At the r2SCAN meta-GGA level, monoclinic CsAgLaBr$_5$ [C2/c] shows a r2SCAN gap without the coupling of 3.56 eV.
At the r2SCAN meta-GGA level, gamma-TeO2 [P212121] shows a r2SCAN gap without the coupling of 3.49 eV. In the lab, TeO2 (P43212) shows a band gap of 3.69 eV (powder, 295 K, diffuse reflectance).
According to r2SCAN meta-GGA, Th3N4 [R-3m] has a r2SCAN gap without the coupling of 1.78 eV. When it is measured, the band gap is 1.7 eV.
According to r2SCAN meta-GGA, tetragonal KIBr [I4/mmm] has a r2SCAN gap without the coupling of 1.96 eV.
At the r2SCAN meta-GGA level, trigonal Cs$_2$In$_6$Ge$_3$Te$_{14}$ [P$\bar{3}$m1] shows a r2SCAN gap without the coupling of 0.78 eV.
According to r2SCAN meta-GGA, triclinic C$_8$H$_8$N$_2$O$_4$S$_2$ [P$\bar{1}$] has a r2SCAN gap without the coupling of 4.43 eV.
At the r2SCAN meta-GGA level, hexagonal K$_2$HfSi$_3$O$_9$ [P6$_3$/m] shows a r2SCAN gap without the coupling of 5.61 eV.
According to r2SCAN meta-GGA, orthorhombic CaLaO(BO$_3$) [Pnma] has a r2SCAN gap without the coupling of 4.38 eV.
According to r2SCAN meta-GGA, trigonal KCaBiCl$_6$ [P$\bar{3}$1c] has a r2SCAN gap without the coupling of 4.67 eV.
At the r2SCAN meta-GGA level, orthorhombic C$_5$H$_6$N$_2$O$_2$ [Ibam] shows a r2SCAN gap without the coupling of 3.65 eV.
According to r2SCAN meta-GGA, rhombohedral RbInAl$_2$Cl$_8$ [R$\bar{3}$] has a r2SCAN gap without the coupling of 4.54 eV.
At the r2SCAN meta-GGA level, monoclinic NbO$_2$ [P2$_1$/c] shows a r2SCAN gap without the coupling of 0.37 eV. Experimentally, NbO2 (I41/a) has a band gap of 0.88 eV.
According to r2SCAN meta-GGA, monoclinic Bi$_2$Te$_2$O$_7$ [C2/m] has a r2SCAN gap without the coupling of 2.95 eV.
According to r2SCAN meta-GGA, rhombohedral Ag$_3$TeSe$_3$Br [R3m] has a r2SCAN gap without the coupling of 1.08 eV.
According to r2SCAN meta-GGA, Rb2KMg3H9 [R-3m] has a r2SCAN gap without the coupling of 3.53 eV.
According to r2SCAN meta-GGA, C15H13F [Cc] has a r2SCAN gap without the coupling of 3.46 eV.
At the r2SCAN meta-GGA level, monoclinic Ba$_2$ZnBiP [P2$_1$/m] shows a r2SCAN gap without the coupling of 0.57 eV.
According to r2SCAN meta-GGA, tetragonal Rb$_4$Mg$_3$F$_{10}$ [I4/mmm] has a r2SCAN gap without the coupling of 7.60 eV.
At the r2SCAN meta-GGA level, orthorhombic ordered Cs$_{0.75}$Rb$_{0.25}$Br [Cmmm] shows a r2SCAN gap without the coupling of 4.95 eV.
According to r2SCAN meta-GGA, orthorhombic Al$_4$SnS$_7$ [Pmn2$_1$] has a r2SCAN gap without the coupling of 3.32 eV.
At the r2SCAN meta-GGA level, tetragonal Ra$_4$NpN$_5$ [I4] shows a r2SCAN gap without the coupling of 0.58 eV.
According to r2SCAN meta-GGA, orthorhombic Y$_2$WO$_6$ [P2$_1$2$_1$2$_1$] has a r2SCAN gap without the coupling of 3.74 eV.
At the r2SCAN meta-GGA level, triclinic C$_{10}$H$_6$N$_2$O$_4$S [P$\bar{1}$] shows a r2SCAN gap without the coupling of 1.73 eV.
At the r2SCAN meta-GGA level, tetragonal Nb$_4$Pt$_5$Ge$_5$ [I$\bar{4}$] shows a r2SCAN gap without the coupling of 0.99 eV.
At the r2SCAN meta-GGA level, monoclinic Rb$_4$AuHCl$_2$ [P2/m] shows a r2SCAN gap without the coupling of 2.92 eV.
At the r2SCAN meta-GGA level, trigonal Pb$_5$Ge$_3$O$_{11}$ [P3] shows a r2SCAN gap without the coupling of 2.84 eV. Experiment gives Pb5Ge3O11 (P3) a band gap of 3.2 eV (single crystal, approximate).
According to r2SCAN meta-GGA, monoclinic SrGa$_2$TiO$_6$ [C2/c] has a r2SCAN gap without the coupling of 4.25 eV.
According to r2SCAN meta-GGA, Ra2Sc2O5 [Pbam] has a r2SCAN gap without the coupling of 2.99 eV.
At the r2SCAN meta-GGA level, rhombohedral KBaYB$_6$O$_{12}$ [R3] shows a r2SCAN gap without the coupling of 5.92 eV.
According to r2SCAN meta-GGA, tetragonal Cu$_2$MgGeTe$_4$ [I$\bar{4}$2m] has a r2SCAN gap without the coupling of 0.37 eV.
At the r2SCAN meta-GGA level, monoclinic La$_2$GaAlO$_6$ [C2/m] shows a r2SCAN gap without the coupling of 4.39 eV.
According to r2SCAN meta-GGA, LiYCl4 [I41/a] has a r2SCAN gap without the coupling of 5.00 eV.